NaFe2O3 (P-3m1): calculated and measured properties

Volume: calculated: r²SCAN+rVV10 10.19 Å³/atom; r2SCAN meta-GGA 10.3 Å³/atom | lab: 10.42 Å³/atom (diffraction)